First-principles data

compound, space group, functional, volume [A^3/atom], lab value
BaLu₂ZnO₅, "Pmmn, #59", DFT-r2SCAN, 13, -
KSrSb, "P-62m, #189", DFT-r2SCAN, 39, -
BaNbO₂N, "Pmc2₁, #26", r²SCAN+rVV10, 14, -
lithium fluoride, "R3m, #160", DFT-r2SCAN, 8, LiF (Fm-3m): volume 8.17 Å³/atom (diffraction)
Re₄B₃, "Pnma, #62", DFT-r2SCAN, 11, -
CoCr₃S₆, "R-3, #148", DFT-r2SCAN, 16, -
ScSeI, "P3m1, #156", r²SCAN+rVV10, 30, -
MgMoO3(SeO3), P63, r²SCAN+U, 14, -
MnSnTe₂, "I4₁/amd, #141", DFT-r2SCAN, 29, -
Li₂B₂Se₅, "C2/c, #15", DFT-r2SCAN, 19, volume 18.25 Å³/atom (diffraction)
Sr₃Rh₇Cu₈, "Cmmm, #65", DFT-r2SCAN, 16, -
CsCl-type ScIr, -, DFT-PBE, 17, volume 16.48 Å³/atom (diffraction)